First-principles data

[DFT (PBEsol)] Re5Ga (space group Cmmm), +1.5% biaxial strain in the (100) plane: cell volume per atom = 15 Å^3/atom
[DFT (PBEsol)] NbSiAs (space group P4/nmm), -3% biaxial strain in the (110) plane: cell volume per atom = 15 Å^3/atom [measured: unstrained NbSiAs (P4/nmm): volume = 16.04 Å³/atom (diffraction)]
[r2SCAN+D3(BJ)] Ta2MoVS8 (space group Pmm2): cell volume per atom = 19 Å^3/atom
[DFT (r2SCAN)] ScInN2 (space group R3m), -1.5% biaxial strain in the (0001) plane: cell volume per atom = 15 Å^3/atom
[DFT (PBEsol)] ScV3O6 (space group R3): cell volume per atom = 10 Å^3/atom
[MACE-MPA-0 (machine-learned potential)] Er2PdAg (space group P4/mmm): cell volume per atom = 22 Å^3/atom
[hybrid DFT (HSE06)] PdAuSn4 (space group P4/mmm): cell volume per atom = 24 Å^3/atom
[PET-OMat-S (machine-learned potential)] Sc2NiAl (space group P4/mmm): cell volume per atom = 18 Å^3/atom